DFT results

γ-caesium lead triiodide (Pnma) was studied in r2SCAN, where its volume per atom equals 49 A^3/atom. As measured, CsPbI3 (Pnma) has a volume of 47.46 Å³/atom (295 K, diffraction). KTl8InS6 (I4/m) was studied in r2SCAN+rVV10, where its magnetic moment per atom equals 0.0 μ_B/atom. Within r2SCAN, IrAsTe (P213) is found to have a density of 10.99 g cm⁻³ and a decomposition energy (negative if stable) of -55 meV atom⁻¹. When IrAsTe (pyrite type, Pa-3) is measured, the density is 11.19 g/cm³ (298 K, X-ray density). Within r2SCAN, CaRhF6 (R-3) is found to have a volume per atom of 15 A^3/atom.